First-principles data

## intermetallic Ta2Ru in I4/mmm
BEEF-vdW results
density of states within about 0.2 eV of the Fermi level: 0.920 states/eV per atom
mean Fermi velocity: 3.674 10⁵ m/s
Drude plasma energy (mean over directions): 5.535 eV
Drude plasma energy (in the basal plane): 5.937 eV
Drude plasma energy (along c): 4.627 eV
resistivity times mean free path, ρλ (mean over directions): 8.133 10⁻¹⁶ Ω m²

## Ba4Sn3GeO12 in P1
MACE-MPA-0 (machine-learned potential) results
formation energy: -2.3 eV per atom

## LiTlC (lithium thallium carbide) in F-43m
PBEsol results
shear modulus (Hill average): 56.94 GPa
Young's modulus (Hill average): 138.8 GPa
elastic constant C11: 187.5 GPa
elastic constant C12: 29.54 GPa
elastic constant C44: 45.63 GPa
Poisson's ratio (Hill average): 0.219

## Y2ZrScP2 in Immm, -1.6% biaxial strain in the (001) plane
HSE06 results
remark: without LO-TO splitting
highest zone-center phonon: 276 cm⁻¹

## Heusler ScPd2Sn
r²SCAN results
volume: 17 Å³ per atom
experiment: volume = 17.19 Å³/atom (diffraction)

## intermetallic AgPtPd2 in P4/mmm, lattice fixed to that of MgPtPd2
LDA results
remark: doubtful
density of states within about 0.2 eV of the Fermi level: 1.008 states/eV per atom
mean Fermi velocity: 3.404 10⁵ m/s

## YOs2Si2 (yttrium osmium silicide) in I4/mmm
PBEsol results
lattice constant a: 4.130 Å
lattice constant c: 9.638 Å
density: 10.62 g/cm³
mean distance to the nearest neighbour: 2.539 Å
mean distance from Y to its 16 nearest neighbours: 3.170 Å
experiment: a = 4.135 Å (diffraction)

## PbSnSSe in R3m, (0001) in-plane biaxial strain of +1.6%
PBEsol results
energy relative to the unstrained cell: 3.198 meV/atom
mean in-plane stress, positive in tension: 1.219 GPa

## AlB2-type chromium diboride, +0.75% shear deformation between [1-100] and [11-20]
HISS results
density of states within about 0.2 eV of the Fermi level: 0.161 states/eV per atom
spin polarisation near the Fermi level: 3.16 %
largest spin moment on one atom: 2.559 μB
energy relative to the unstrained cell: 0.411 meV/atom
shear stress: 2.216 GPa
experiment: unstrained CrB2 (hexagonal C32 (AlB2-type), P6/mmm): ordered moment = 0.5 μB (single crystal, for Cr, neutron scattering)

## CaCu3B (calcium copper boride) in P4mm
r²SCAN results
density of states within about 0.2 eV of the Fermi level: 0.255 states/eV per atom

## Ca4N2ClI in P-6m2, at 2 gigapascals
r²SCAN results
lowest optical phonon at the zone centre (negative if imaginary): 69.31 cm⁻¹

## dicesium oxide in Fm-3m
PBE0-1/3 results
calculated band gap: 4.1 eV
experiment: Cs2O (R-3m): band gap = 2.0 eV (n-type)

## scandium monotelluride in P63/mmc, at 3 gigapascals
r²SCAN results
density of states within about 0.2 eV of the Fermi level: 0.552 states/eV per atom

## Ti3GaC in Cmcm, -0.8% uniaxial strain along [001]
MACE-MPA-0 (machine-learned potential) results
volume: 14 Å³ per atom

## Li2CaSiS4 in I-42m
PBEsol results
lowest optical phonon at the zone centre (negative if imaginary): 128.6 cm⁻¹
mean electronic relative permittivity: 5.129
long-wavelength refractive index (mean over directions): 2.265
birefringence (extraordinary less ordinary index): -0.010

## zinc-blende cadmium monosulfide
HSE06 results
volume: 25 Å³ per atom
experiment: volume = 24.81 Å³/atom (diffraction)

## GdTeF in P4/nmm
PBEsol results
density: 8.222 g/cm³
mean distance to the nearest neighbour: 2.707 Å
lattice constant a: 4.053 Å
lattice constant c: 7.471 Å
mean distance from the Te site to its 13 nearest neighbours: 3.342 Å

## intermetallic NiLi in Pm-3m
HSE12s+SOC results
density of states within about 0.2 eV of the Fermi level: 0.476 states/eV per atom
mean Fermi velocity: 6.307 10⁵ m/s

## BaTiAs2O8 in P-3m1
PET-OMAD-S (machine-learned potential) results
lowest optical phonon at the zone centre (negative if imaginary): -106.5 cm⁻¹

## AgTlGeH6 in P312
r²SCAN results
volume: 13 Å³ per atom

## In4PN2Sb in P-4m2
MS-B86bl results
volume: 22 Å³ per atom

## TaSiC2 in Pmn21
SG4 results
volume: 12 Å³ per atom

## rock-salt sodium bromide in Fm-3m, +3.38% shear deformation between [110] and [001]
LDA results
energy relative to the unstrained cell: 0.955 meV/atom
shear stress: 0.369 GPa

## intermetallic WMo2 in P-1
HSE06 results
lowest optical phonon at the zone centre (negative if imaginary): 125.2 cm⁻¹